Calculated properties

* Co₈MoNbTa₂ in P3m1, uniaxially strained by -0.8% along [0001]: DFT-PBE density of electronic states g(E) within roughly 0.4 eV on either side of the Fermi level 1.467 states/eV per atom, spin polarisation in the vicinity of the Fermi level -11.40 %, largest local spin magnetic moment μ_spin 1.148 μB, strain-induced change in total energy 0.769 meV/atom, uniaxial normal stress (compression negative) -2.534 GPa
* HfSiW in Ima2: DFT-PBEsol formation enthalpy -0.48 eV per atom
* Ba₂CoNbO₆ in P4/mmm: DFT (LDA) calculated band gap 0.00 eV
* ordered CuIn₀.₅Ga₀.₅O₂ in P3̄m1, under biaxial strain of -2% in the (101̄0) plane: DFT-PBE electron effective mass m* 0.48 m₀
* Fe₄IrPb₇ in Cm: DFT-PBE largest local spin magnetic moment μ_spin 2.530 μB
* CO₂Ti₂ in I4̄m2: PBE+D3(BJ) lowest optical-branch frequency at the BZ center (negative for an imaginary mode) 166.1 1/cm
* HfSSe in P-3m1, at 2 GPa: DFT (r2SCAN) calculated band gap 0.42 eV
* ordered MoSe₀.₅Te₁.₅ in P3m1, under biaxial strain of +1.2% in the (0001) plane: rev-vdW-DF2 electron effective mass m* 0.79 m₀
* Zr4TiN5 in R-3m, +1% biaxial strain in the (0001) plane: DFT-PBEsol calculated band gap 0.00 eV
* MgFBr in P63/mmc, -1.2% uniaxial strain along [1-100]: optB88-vdW electron effective mass m* 0.38 m₀
* Pb3ZrTi2O9 in Pmm2, +2% biaxial strain in the (001) plane: DFT (r2SCAN) strain-induced change in total energy 5.916 meV/atom, average in-plane stress (tensile positive) 3.735 GPa
* aurous bromide in P4₂/ncm, uniaxially strained by -2.25% along [100]: PBE+D3(BJ) mean atomic volume 27.1 Å^3/atom [expt.: unstrained AuBr (P42/ncm): volume 28.02 Å³/atom (diffraction)]
* B1 sodium fluoride, under biaxial strain of -2% in the (111) plane: DFT-PBE (remark: without LO-TO splitting) highest-frequency Γ mode without LO–TO splitting 248 1/cm [expt.: unstrained NaF (Fm-3m): highest zone-centre phonon 250.5 cm⁻¹]
* Cd2AsCl in P3m1, +2.4% biaxial strain in the (0001) plane: B3PW91 (remark: doubtful: the run may have ended in a false, metastable or unconverged electronic or spin state) calculated band gap 0.47 eV
* Ag6GaSb in Pmm2, -0.75% uniaxial strain along [100]: DFT (r2SCAN) mean atomic volume 18.2 Å^3/atom
* TaNbO5 in Pm, +3% uniaxial strain along [001], other dimensions held: vdW-DF-cx (remark: doubtful) electron effective mass m* 0.51 m₀
* RuCoPtSi6 in I4mm: PET-OMat-S (machine-learned potential) B_0 156 GPa
* ordered HgS₀.₅Se₀.₂₅Te₀.₂₅ in P3m1: DFT-PBEsol (remark: doubtful) mean atomic volume 28.6 Å^3/atom
* ordered InAs₀.₆₂₅Sb₀.₃₇₅ in Pmm2, Pmm2 site ordering, fraction of unlike pairs = 38%: DFT-PBE theoretical density 5.355 g/cm3, mean NN distance 2.729 Å, unit-cell edge length a 4.498 Å, b-axis lattice constant 9.012 Å, unit-cell edge length c 12.69 Å
* Se₄SnZr in P3̄m1, under biaxial strain of +1.2% in the (0001) plane: PBE+D3(BJ) unit-cell edge length a 3.828 Å, unit-cell edge length c 23.90 Å, theoretical density 5.757 g/cm3, mean NN distance 2.712 Å, minimum distance from Se to its nearest neighbors 2.700 Å, largest Se–ligand distance in the first coordination shell 2.725 Å
* cubic barium metatitanate: WC mean atomic volume 12.6 Å^3/atom [expt.: volume 12.86 Å³/atom (diffraction)]
* SiGe5N8 in Pm, -0.5% uniaxial strain along [010]: HSE06@PBE calculated E_g (direct) 4.046 eV
* ordered Mg₀.₅Zn₀.₅O in Pmn2₁, +3% [010] uniaxial strain, lateral dimensions fixed: rigid-ion Morse (force field) strain-induced change in total energy 4.511 meV/atom, uniaxial normal stress (compression negative) 3.937 GPa
* TaNbVN3 in P-6, +1% biaxial strain in the (11-20) plane: PET-OMat-S (machine-learned potential) mean atomic volume 11.0 Å^3/atom
* C₆Cr₃NbTa₂ in Pmmm, uniaxially strained by +1.5% along [010]: LAK density of electronic states g(E) within roughly 0.4 eV on either side of the Fermi level 0.228 states/eV per atom, spin polarisation in the vicinity of the Fermi level 28.65 %, largest local spin magnetic moment μ_spin 2.607 μB
* AlCo₂V in Fm3̄m: DFT (r2SCAN) lowest optical-branch frequency at the BZ center (negative for an imaginary mode) 239.6 1/cm
* FePtNi2 in P-3m1: PET-OMat-S (machine-learned potential) single-crystal elastic constant C44 57.67 GPa, Hill-averaged Poisson ratio 0.340, polycrystalline longitudinal sound velocity 4.922 km/s, transverse acoustic velocity v_T in polycrystalline form 2.425 km/s, Debye temperature from elastic constants 348.9 K
* ordered Hf₀.₂₅Zr₀.₂₅Ti₀.₅O₂ in Pm, uniaxially strained by -2% along [001]: DFT-PBEsol strain-induced change in total energy 0.997 meV/atom, uniaxial normal stress (compression negative) -0.776 GPa
* Hf3TiC4 in Pmmm, -1% biaxial strain in the (001) plane: DFT-PBE density of electronic states g(E) within roughly 0.2 eV on either side of the Fermi level 0.136 states/eV per atom
* Si5GeSb8 in Pm: DFT-PBE density of electronic states g(E) within roughly 0.4 eV on either side of the Fermi level 0.318 states/eV per atom
* CuInSe2, sheet: HSEsol EA 4.07 eV
* ReS₂Se₂Sn in P2/m: DFT (LDA) density of electronic states g(E) within roughly 0.2 eV on either side of the Fermi level 0.581 states/eV per atom